At the PET-MAD-S 1.6 (machine-learned potential) level, CuInS2 in C2/m, monoclinic (remark: without LO-TO splitting) shows a highest optical phonon frequency at Γ of 272 cm⁻¹. Experiment gives CuInS2 (I-42d) a highest zone-centre phonon of 328 cm⁻¹ (infrared spectroscopy). At the MACE-MPA-0+D3(BJ) (machine-learned potential) level, Cu2InGaO4 in P2/m, monoclinic (remark: without LO-TO splitting) shows a highest optical phonon frequency at Γ of 646 cm⁻¹. At the PET-MAD-S 1.6 (machine-learned potential) level, TiGe in F-43m, cubic (remark: without LO-TO splitting) shows a highest optical phonon frequency at Γ of 255 cm⁻¹. At the MACE-MPA-0+D3(BJ) (machine-learned potential) level, lithium formate monohydrate (LiCH3O3) (-0.5% (001) biaxial strain) (remark: without LO-TO splitting) shows a highest optical phonon frequency at Γ of 3418 cm⁻¹. At the PBE level, ordered GaSb0.5As0.5 in P3m1, trigonal (remark: without LO-TO splitting) shows a highest optical phonon frequency at Γ of 239 cm⁻¹. According to GFN1-xTB (tight binding), B6N5Sb in R32, rhombohedral (remark: doubtful: it relaxed to a cell whose proportions differ from the given one's by over 8%; without LO-TO splitting) has a highest optical phonon frequency at Γ of 1375 cm⁻¹. According to PBEsol, wurtzite GaSb in P63mc, hexagonal (remark: without LO-TO splitting) has a highest optical phonon frequency at Γ of 223 cm⁻¹. As measured, GaSb (zinc blende, F-43m) has a highest zone-centre phonon of 225.6 cm⁻¹ (Raman scattering). According to PBE, HgZnSiSe4 in I-4, tetragonal (remark: without LO-TO splitting) has a highest optical phonon frequency at Γ of 401 cm⁻¹. According to SevenNet-l3i5 (machine-learned potential), In3AlGaN2P3 in Cm, monoclinic (remark: without LO-TO splitting) has a highest optical phonon frequency at Γ of 559 cm⁻¹. According to PBE, CsCl-type CsAu (remark: without LO-TO splitting) has a highest optical phonon frequency at Γ of 48 cm⁻¹. At the LAK level, cubic perovskite LiNbO3 (remark: without LO-TO splitting) shows a highest optical phonon frequency at Γ of 536 cm⁻¹. In experiments on LiNbO3 (R-3), the highest zone-centre phonon is 738 cm⁻¹ (powder, Raman scattering). According to GFN1-xTB (tight binding), ordered InP0.5As0.5 in P-4m2, tetragonal (-2% [001] uniaxial strain) (remark: without LO-TO splitting) has a highest optical phonon frequency at Γ of 331 cm⁻¹. At the PBEsol level, TiNb2TaC4 in P2/m (remark: without LO-TO splitting) shows a highest optical phonon frequency at Γ of 721 cm⁻¹. According to PBE+D3, a sheet of BiTeCl (-0.8% uniaxial strain along a shortest lattice vector) (remark: without LO-TO splitting) has a highest optical phonon frequency at Γ of 190 cm⁻¹. According to SevenNet-0 (machine-learned potential), Re2SeMoO12 in P4mm (remark: without LO-TO splitting) has a highest optical phonon frequency at Γ of 1022 cm⁻¹. At the MACE-MPA-0 (machine-learned potential) level, ZrPdGe2Si2 in C2, monoclinic (remark: without LO-TO splitting) shows a highest optical phonon frequency at Γ of 241 cm⁻¹. According to PBE+D3(BJ), YLuCl6 in C2 (remark: without LO-TO splitting) has a highest optical phonon frequency at Γ of 262 cm⁻¹. At the RPBE level, NaCuSe in P4/nmm, tetragonal (+1.2% [110] uniaxial strain) (remark: without LO-TO splitting) shows a highest optical phonon frequency at Γ of 185 cm⁻¹. According to SevenNet-0+D3(BJ) (machine-learned potential), Ti2N2O in Cmc21, orthorhombic (remark: without LO-TO splitting) has a highest optical phonon frequency at Γ of 739 cm⁻¹. According to r²SCAN, LiHS in Ama2, orthorhombic (shear strain of +6.75% between the [001] and [010] directions) (remark: without LO-TO splitting) has a highest optical phonon frequency at Γ of 2667 cm⁻¹. At the LDA level, MgCd2STe2 in Imm2, orthorhombic (remark: without LO-TO splitting) shows a highest optical phonon frequency at Γ of 337 cm⁻¹. According to MACE-MPA-0 (machine-learned potential), an isolated sheet of CaHgCl4 (remark: without LO-TO splitting) has a highest optical phonon frequency at Γ of 244 cm⁻¹. At the PBE+D3(BJ) level, In2GaAlSb4 in R3m (remark: without LO-TO splitting) shows a highest optical phonon frequency at Γ of 313 cm⁻¹. According to LDA, ordered Ge0.5Si0.5C in P-6m2, hexagonal (remark: without LO-TO splitting) has a highest optical phonon frequency at Γ of 958 cm⁻¹. At the SevenNet-0 (machine-learned potential) level, WMoRuO9 in P4mm, tetragonal (remark: without LO-TO splitting) shows a highest optical phonon frequency at Γ of 967 cm⁻¹. According to PBE, ordered Zr0.5Ti0.5O2 in I-4m2, tetragonal (-1.5% [001] uniaxial strain) (remark: without LO-TO splitting) has a highest optical phonon frequency at Γ of 632 cm⁻¹. Experiment gives unstrained Zr0.5Ti0.5O2 (alloy, Pbcn) a highest zone-centre phonon of 799 cm⁻¹ (Raman spectroscopy). According to LDA, CdMgSSe in R3m, rhombohedral (remark: without LO-TO splitting) has a highest optical phonon frequency at Γ of 348 cm⁻¹. According to PBEsol, LiF (remark: without LO-TO splitting) has a highest optical phonon frequency at Γ of 329 cm⁻¹. Measurements on it find a highest zone-centre phonon of 305.2 cm⁻¹. According to PET-OMat-S (machine-learned potential), hcp Co (remark: without LO-TO splitting) has a highest optical phonon frequency at Γ of 264 cm⁻¹. At the optB88-vdW level, GeS2 in Pa-3, cubic (remark: without LO-TO splitting) shows a highest optical phonon frequency at Γ of 247 cm⁻¹. According to r²SCAN+rVV10, alpha-SnO in P4/nmm (+1% biaxial strain in the (001) plane) (remark: without LO-TO splitting) has a highest optical phonon frequency at Γ of 461 cm⁻¹. According to PBEsol+SOC, YB6 in Pm-3m, cubic (remark: without LO-TO splitting) has a highest optical phonon frequency at Γ of 1364 cm⁻¹.